{"compound": "Ti3Ir3GeSi2", "space_group": "P-6", "system": "-1% biaxial strain in the (0001) plane", "method": "PET-OMAD-S (machine-learned potential)", "average volume per atom [Å³ per atom]": 14.3}
{"compound": "NaNdBiI", "space_group": "P4/mmm", "method": "r²SCAN+rVV10", "remark": "doubtful", "DOS within ~0.2 eV of E_F [states/eV per atom]": 1.108, "Fermi velocity averaged over the Fermi surface [10⁵ m/s]": 1.378, "spin polarization ratio near the Fermi energy [%]": 84.37}
{"compound": "Al1 In3 Sb4", "space_group": "Cm, #8", "system": "(010) in-plane biaxial strain of +3%", "method": "PET-OMat-S+D3(BJ) (machine-learned potential)", "average volume per atom [Å³ per atom]": 34.7}
{"compound": "Al1 N3 Sc1 Y1", "space_group": "Imm2, #44", "method": "LAK", "computed minimum direct band gap [eV]": 1.822}
{"compound": "C1 Hf2 O6", "space_group": "C222, #21", "method": "HSE06@PBE", "computed minimum direct band gap [eV]": 6.266}
{"compound": "Al3 Lu1 O6", "space_group": "R3, #146", "method": "GGA-PBE", "lowest optical phonon frequency at Γ (imaginary shown as negative) [cm⁻¹]": 150.5}
{"compound": "MnP-type iron monophosphide", "space_group": "Pnma, #62", "system": "(001) in-plane biaxial strain of +4.5%", "method": "PET-OMat-S (machine-learned potential)", "E_strain [meV atom⁻¹]": 48.27, "average in-plane stress (tensile positive) [GPa]": 13.67}
{"compound": "Co6 Ir1", "space_group": "Cmcm, #63", "method": "GGA-PBEsol", "density [g/cm³]": 11.04, "⟨d_NN⟩ [Å]": 2.328, "unit-cell parameter a [Å]": 7.141, "lattice constant b [Å]": 5.746, "length of lattice vector c [Å]": 8.004, "average Ir-site bond length (10 nearest neighbors) [Å]": 2.442}
{"compound": "Nb2 Ni1 O8 Sn1", "space_group": "C2/m, #12", "system": "(001) in-plane biaxial strain of +1%", "method": "GGA-PBE", "unit-cell parameter a [Å]": 8.990, "lattice constant b [Å]": 5.981, "length of lattice vector c [Å]": 6.353, "density [g/cm³]": 4.778, "⟨d_NN⟩ [Å]": 1.885, "shortest O nearest-neighbour distance [Å]": 1.776}
{"compound": "orthorhombic perovskite cesium lead bromide", "method": "HSE06@PBE", "computed bandgap energy [eV]": 2.70}
{"compound": "L12 lanthanum tristannide", "space_group": "Pm-3m, #221", "method": "PBEsol+D3", "ΔH_f [eV per atom]": -0.67, "experiment": "formation enthalpy -60.25 kcal/mol (AuCu3 type, 298 K, DTA)"}
{"compound": "ScGa2N3", "space_group": "Cm", "method": "GGA-PBEsol", "average Sc-site bond length (4 nearest neighbors) [Å]": 2.057}
{"compound": "hafnium ditelluride", "space_group": "P-3m1, #164", "method": "LDA (VWN)", "DOS within ~0.2 eV of E_F [states/eV per atom]": 0.309, "Fermi velocity averaged over the Fermi surface [10⁵ m/s]": 5.213}
{"compound": "Ga2 Sc1 Zr1", "space_group": "Pmmm, #47", "system": "(001) in-plane biaxial strain of +2%", "method": "r²SCAN", "DOS within ~0.2 eV of E_F [states/eV per atom]": 0.631, "Fermi velocity averaged over the Fermi surface [10⁵ m/s]": 3.942}
{"compound": "Al1 B1 P2", "system": "nanosheet", "method": "PBE0@PBE", "computed minimum direct band gap [eV]": 3.139}
{"compound": "rhombohedral lithium niobate", "space_group": "R3c, #161", "system": "[1-100] axis strained uniaxially by -2%", "method": "r²SCAN", "average strain perpendicular to the loading direction [%]": 0.473}
{"compound": "Ge2 Mg1 Y2", "space_group": "P4/mbm, #127", "system": "(100) in-plane biaxial strain of +3%", "method": "SevenNet-0 (machine-learned potential)", "average volume per atom [Å³ per atom]": 23.3}
{"compound": "NaYbS2", "space_group": "R-3m", "method": "LAK", "average volume per atom [Å³ per atom]": 22.0, "experiment": "volume 21.68 Å³/atom (293 K, diffraction)"}
{"compound": "Al1 N2 Sc1", "space_group": "P4/mmm, #123", "method": "PBEsol0", "computed bandgap energy [eV]": 2.42}
{"compound": "Ca2 F8 Pb1 Sn1", "space_group": "P4mm, #99", "method": "PBE+D3(BJ)", "computed minimum direct band gap [eV]": 3.360}
{"compound": "iron palladium", "space_group": "Pm-3m, #221", "method": "GGA-PBEsol", "remark": "not the ground state; doubtful: it includes the strain energy of another functional's geometry", "ΔE relative to the CuPt-type structure [meV atom⁻¹]": 62.71}
{"compound": "Al1 As4 Ga2 In1", "space_group": "Pm, #6", "method": "GW (G0W0@PBEsol)", "computed bandgap energy [eV]": 1.16}
{"compound": "Br1 Sb1 Tl2", "space_group": "P-6m2, #187", "method": "LDA", "DOS within ~0.2 eV of E_F [states/eV per atom]": 0.323}
{"compound": "Al1 Ga2 P3", "space_group": "Cmc21, #36", "system": "Cmc21 configuration, 33% heteroatomic pairs", "method": "GGA-PBE", "ΔH_f [eV per atom]": -0.48}